DFT results

CdHgS2 (P-4m2), at 2 GPa
functional: CHGNet 0.3.0 (machine-learned potential)
V/N: 25.7 Å³ per atom

2H-WS$_2$, at 3 GPa
functional: MACE-MPA-0+D3(BJ) (machine-learned potential)
V/N: 17.1 Å³ per atom
experiment: WS2 (P63/mmc) at ambient pressure: volume = 17.68 Å³/atom (diffraction)